compound & symmetry & system & lab value & functional & remark & result \\
\hline
tetragonal Au1 Ni1 & P4/nmm & - & - & PBEsol & - & wavenumber of the lowest-lying optical phonon at the Brillouin zone centre (negative if imaginary) 77.17 cm-1 \\
chalcopyrite AgInTe$_{2}$ & - & [110] axis strained uniaxially by +0.75% & unstrained AgInTe2 (I-42d): volume 33.02 Å³/atom (diffraction) & r²SCAN & - & cell volume per atom 34.2 Å3/atom \\
rhombohedral Mg3 S3 Se2 Zn2 & R3m & 3 GPa & - & LAK & - & computed smallest valence-to-conduction band gap at the same k-point 3.276 eV \\
CdPb2HgSTe3 & Pm & - & - & rSCAN & - & computed VBM–CBM gap 0.84 eV \\
tetragonal Al2 Ge1 Se1 & I$\bar{4}$2d & - & - & PBEsol & - & formation energy per atom -0.32 eV per atom \\
tetragonal Rb4 S1 Se1 & P4/mmm & (001)-plane biaxial strain: -0.5% & - & GAM & - & cell volume per atom 42.6 Å3/atom \\
monoclinic Mg1 Mn3 Se1 Te3 & C2 & - & - & AM05 & - & largest on-site spin moment 4.311 μB \\
tetragonal Ga1 Mn1 Si1 & I4/mmm & (001)-plane biaxial strain: -1% & - & HISS & - & mean density of states in a window of roughly ±0.2 eV centred on E$_{F}$ 0.166 states/eV per atom; energy relative to the unstrained structure 3.188 meV per atom; mean in-plane stress (negative in compression) -3.982 GPa \\
tetragonal La1 O4 P1 & I4$_{1}$/a & - & La1 O4 P1 (P21/c): bulk modulus 125 GPa (single crystal, high-pressure single-crystal X-ray diffraction) & HSE06 & - & compression modulus 145 GPa \\
cubic Al3 Ca4 Li1 N6 & Im$\bar{3}$m & - & - & SevenNet-0 (machine-learned potential) & - & modulus of rigidity (Hill average) 15.62 GPa; Hill-averaged Young's modulus 41.49 GPa; elastic constant C$_{11}$ 74.44 GPa; elastic constant C$_{12}$ 23.05 GPa; elastic constant C$_{44}$ 11.07 GPa; VRH Poisson's ratio 0.328 \\
CsCl-type RuSi & - & - & - & SCAN & - & cell volume per atom 12.2 Å3/atom \\
monoclinic Cu2 Ge1 Se3 Te1 Zn1 & Cm & at the lattice parameters of Cu$_{2}$CdGeSe$_{3}$Te & - & r²SCAN & - & mean distance to the closest neighbouring atom 2.474 Å; mean bond length between the Zn site and its 4 nearest neighbours 2.588 Å \\
Ca3PdAs4 & Immm & - & - & r²SCAN & - & wavenumber of the lowest-lying optical phonon at the Brillouin zone centre (negative if imaginary) 45.49 cm-1 \\
stannite-type Cu$_{2}$ZnGeTe$_{4}$ & - & [100] axis strained uniaxially by +0.75% & - & r²SCAN & - & cell volume per atom 27.3 Å3/atom \\
ScRhZn2 & I4/mmm & on the lattice of ScRhCu2 & - & MS2 & - & mean density of states in a window of roughly ±0.2 eV centred on E$_{F}$ 0.259 states/eV per atom; mean Fermi velocity ⟨v$_{F}$⟩ 7.862 10⁵ m/s \\
orthorhombic B1 Ta1 W1 & Cmcm & - & - & PET-MAD-S 1.6 (machine-learned potential) & without LO-TO splitting & highest Γ-point phonon frequency 614 cm-1 \\
trigonal Ge1 Sc2 & P$\bar{3}$m1 & - & - & HSE06+D3(BJ) & - & computed VBM–CBM gap 0.00 eV \\
Cu2ScGaSe4 & I-42m & - & - & N12 & - & hole effective mass (harmonic mean over directions) 0.852 m_e; modulus of rigidity (Hill average) 15.96 GPa; Hill-averaged Young's modulus 44.19 GPa; elastic constant C$_{11}$ 79.11 GPa; elastic constant C$_{12}$ 65.11 GPa \\
TiSiC2 & Pmc21 & - & - & PBEsol & doubtful: it relaxed to a cell whose proportions differ from the given one's by over 8% & wavenumber of the lowest-lying optical phonon at the Brillouin zone centre (negative if imaginary) 126.1 cm-1 \\
monoclinic Cu1 S2 Se1 Sn1 Y1 & Cc & - & - & PBEsol & - & cell volume per atom 21.2 Å3/atom \\
tetragonal Al1 Cu1 Mg2 S4 & I$\bar{4}$ & - & - & TASK & doubtful & m$_{e}$* 0.49 m_e \\
ScAlO3 & R-3c & - & - & PBEsol & - & hole effective mass (harmonic mean over directions) 0.924 m_e \\
rhombohedral B1 Ga1 P2 & R3m & - & - & PBEsol on HSE06 bands with spin–orbit coupling & doubtful & c-axis hole mobility at 300 K 286.5 cm²/(V s) \\
trigonal As3 Ga2 In2 Sb1 & P3m1 & - & - & PBEsol & - & wavenumber of the lowest-lying optical phonon at the Brillouin zone centre (negative if imaginary) 27.55 cm-1 \\
rhombohedral Al1 N2 Sc1 & R$\bar{3}$m & (0001)-plane biaxial strain: +3% & - & mBJ & - & computed smallest valence-to-conduction band gap at the same k-point 2.551 eV \\
SrYAl4 & F-43m & -1% biaxial strain in the (110) plane & - & HSE06 & without LO-TO splitting & highest Γ-point phonon frequency 355 cm-1 \\
HfTiSe6 & Pm & - & - & rVV10 & - & wavenumber of the lowest-lying optical phonon at the Brillouin zone centre (negative if imaginary) 37.66 cm-1 \\
tetragonal Ba2 Br1 Cl1 Mg1 S2 & I4mm & - & - & r2SCAN+D3(BJ) & - & cell volume per atom 28.1 Å3/atom \\
hexagonal Sn2 Te1 & P6$_{3}$/mmc & at the lattice parameters of Pt$_{2}$Te & - & r2SCAN+SOC & - & mean density of states in a window of roughly ±0.2 eV centred on E$_{F}$ 0.434 states/eV per atom \\
cubic As1 Os1 Pd1 & F$\bar{4}$3m & - & - & LDA (VWN) & - & mean density of states in a window of roughly ±0.2 eV centred on E$_{F}$ 0.424 states/eV per atom; mean Fermi velocity ⟨v$_{F}$⟩ 7.326 10⁵ m/s \\
Ni2Ga2Sn & P-3m1 & - & - & PBEsol & - & compression modulus 120 GPa \\
orthorhombic Ba1 Bi1 S3 & Imma & - & - & r²SCAN & - & formation energy per atom -1.06 eV per atom \\